Computed values

rhombohedral PtNiSe$_{2}$ [R3m]; PBE+D3(BJ); E$_{f}$ -0.2 eV atom⁻¹
rhombohedral ordered Hf$_{0.5}$Zr$_{0.5}$Se$_{2}$ [R-3m], (0001) plane strained biaxially by +3%, remaining dimensions unchanged; DFT (PBEsol); density of states N(E) averaged over approximately E$_{F}$ ± 0.2 eV 0.293 states/eV per atom; strain energy 26.80 meV per atom; avg. in-plane stress (+ = tension) 6.393 GPa
Sb4SeTe5, sheet, +2% biaxial strain in its plane; DFT (PBE); strain energy 5.637 meV per atom; mean in-plane 2D stress (positive = tensile) 1.407 N/m
tetragonal TaCo$_{12}$Ga$_{3}$ [P4/mmm]; DFT (PBE); E$_{f}$ -0.1 eV atom⁻¹
LiCo6Bi4 [P-6m2]; DFT (PBE); net spin moment 0.4 μ_B/atom
tetragonal TlSbGe$_{2}$N$_{4}$ [I-4]; DFT (PBEsol); density of states N(E) averaged over approximately E$_{F}$ ± 0.2 eV 0.471 states/eV per atom
tetragonal ordered PbHf$_{0.5}$Ti$_{0.5}$O$_{3}$ [P4/mmm]; DFT-LDA (remark: doubtful); electron band mass 0.70 mₑ
orthorhombic ordered Hf$_{0.5}$Ti$_{0.5}$NbO$_{4}$ [C222]; DFT (PBEsol); largest local spin magnetic moment μ$_{spin}$ 0.435 μB
monoclinic ordered In$_{0.5}$Ga$_{0.5}$N [Cm], +3% uniaxial deformation along [100]; HSE06@PBE; calculated bandgap energy 1.1 eV; vs measured: In0.5Ga0.5N (alloy, wurtzite, P63mc): band gap = 1.75 eV (film, 295 K, optical absorption)
NaVO2 [C2/m]; DFT (PBE); density of states N(E) averaged over approximately E$_{F}$ ± 0.4 eV 0.547 states/eV per atom; largest local spin magnetic moment μ$_{spin}$ 1.334 μB; vs measured: ordered moment = 0.98 μB (powder, for V)
rhombohedral BiAlO$_{3}$ [R3m], (0001) plane strained biaxially by +1.5%; PET-OMat-S (machine-learned potential); strain energy 5.418 meV per atom; avg. in-plane stress (+ = tension) 4.862 GPa
cubic ordered Sc$_{0.25}$Al$_{0.75}$N [P-43m]; GW (G0W0 from PBE); calculated bandgap energy 4.4 eV
rhombohedral ordered LiNb$_{0.5}$Ta$_{0.5}$O$_{3}$ [R-3], R-3 ordering, 0% unlike pairs; DFT (PBE); relative energy E$_{rel}$ (reference: R3 ordering) -1.135 meV per atom
monoclinic Li$_{5}$CrSi$_{2}$O$_{8}$ [C2]; PBE+U; cell volume per atom 11 Å³ per atom
monoclinic ordered PtGe$_{0.5}$Si$_{0.5}$ [P2$_{1}$]; r2SCAN meta-GGA; density of states N(E) averaged over approximately E$_{F}$ ± 0.2 eV 0.285 states/eV per atom
monoclinic K$_{2}$S$_{2}$O$_{4}$ClF [Pm], -2% uniaxial deformation along [100]; r2SCAN meta-GGA (remark: doubtful); reciprocal of the direction-averaged inverse hole effective mass 0.567 mₑ
monoclinic ordered In$_{0.75}$Ga$_{0.25}$Se [Cm], +1.2% uniaxial deformation along [010]; PBE+D3(BJ); cell volume per atom 28 Å³ per atom
monoclinic Ti$_{4}$V$_{3}$N$_{7}$ [C2/m]; r2SCAN meta-GGA; d$_{min}$(N–first shell) 2.016 Å; longest N bond length in the first coordination shell 2.192 Å
half-Heusler LiMgP [F-43m]; DFT (PBEsol); static relative permittivity 11
tetragonal PbSn [I-4m2], at 4 GPa; DFT-LDA; density of states N(E) averaged over approximately E$_{F}$ ± 0.2 eV 0.525 states/eV per atom; average electron speed at the Fermi level 12.32 10⁵ m/s
cubic CoHfF$_{6}$ [Fm-3m]; PET-OMat-S (machine-learned potential) (remark: without LO-TO splitting); ω$_{max}$(Γ) 655 cm^-1
beta-gallium(III) selenide, (100) plane strained biaxially by -1%; HSE06@PBE; calculated bandgap energy 1.8 eV; vs measured: unstrained Ga2Se3 (β, Cc): band gap = 1.98 eV (300 K, indirect, optical absorption)
wurtzite AlN [P63mc], +1.2% uniaxial strain along [11-20]; HSE06@PBE; calculated bandgap energy 5.3 eV; vs measured: unstrained AlN (2H, P63mc): band gap = 6.2 eV (300 K)
B1 magnesium oxide; GW (G0W0 from PBE); calculated bandgap energy 7.2 eV; vs measured: band gap = 7.7 eV (direct, optical)
Pb3VN3 [Cmcm]; PET-OMAD-S (machine-learned potential); lowest q = 0 optical phonon frequency ν$_{opt}$ (minus sign if imaginary) -129.4 cm^-1
orthorhombic Ga$_{2}$AlP$_{3}$ [Imm2]; DFT-LDA; cell volume per atom 20 Å³ per atom
monoclinic Ni$_{2}$Cu$_{3}$ [C2/m], (001) plane strained biaxially by -4.5%, remaining dimensions unchanged; r2SCAN meta-GGA; strain energy 69.96 meV per atom; avg. in-plane stress (+ = tension) -25.00 GPa
trigonal ordered Ga$_{0.5}$Al$_{0.5}$N [P3m1]; GW (G0W0 from PBE); calculated bandgap energy 4.1 eV
cubic Sn$_{3}$Sb$_{2}$ [Pn-3m], (001) plane strained biaxially by +1%; PET-OMat-S (machine-learned potential); strain energy 0.714 meV per atom; avg. in-plane stress (+ = tension) 0.241 GPa
BaBi$_{2}$Te$_{4}$, freestanding sheet; DFT (PBE); reciprocal of the direction-averaged inverse hole effective mass 0.539 mₑ
MnFe3 [Pmm2]; DFT (PBE); E$_{f}$ 0.0 eV atom⁻¹
tetragonal niobium phosphide [I4$_{1}$md], (110) plane strained biaxially by -3%; SevenNet-0 (machine-learned potential); cell volume per atom 16 Å³ per atom